DFT results

When LiCu2Ga4 (P4/mmm) is calculated with r2SCAN meta-GGA, the heat of formation is -0.17 eV atom⁻¹.

When Fe₃GaSn₂ (No. 191) is calculated with r2SCAN meta-GGA, the heat of formation is 0.00 eV atom⁻¹.

We ran r2SCAN meta-GGA on PbGe₂O₆ (No. 136) and found that its heat of formation is -1.46 eV atom⁻¹.

We ran optB86b-vdW on FeB-type YPt (Pnma) and found that its heat of formation is -1.29 eV atom⁻¹. In the lab, YPt (Pnma) shows a formation enthalpy of -1.078 eV/atom (powder, direct synthesis calorimetry at 1473 K).

When HfGeS3 (Pnma) is calculated with r2SCAN+rVV10, the heat of formation is -1.20 eV atom⁻¹.

When Y₂CSe (No. 166) is calculated with HSE06 hybrid DFT, the heat of formation is -1.34 eV atom⁻¹.

We ran r2SCAN meta-GGA on Sm₃GaO₆ (No. 36) and found that its heat of formation is -3.37 eV atom⁻¹.

We ran HSE06 hybrid DFT on CuHg2AlTe4 (I-42m) and found that its heat of formation is -0.39 eV atom⁻¹.

We ran r2SCAN meta-GGA on Sr₂Ge₃ (No. 63) and found that its heat of formation is -0.57 eV atom⁻¹.

We ran DFT (PBEsol) on In₅Bi₃ (No. 140) and found that its heat of formation is 0.02 eV atom⁻¹.

We ran r2SCAN meta-GGA on L12 Ni₃Cu and found that its heat of formation is 0.05 eV atom⁻¹.

We ran r2SCAN meta-GGA on Sc₂MgN (No. 194) and found that its heat of formation is -1.07 eV atom⁻¹.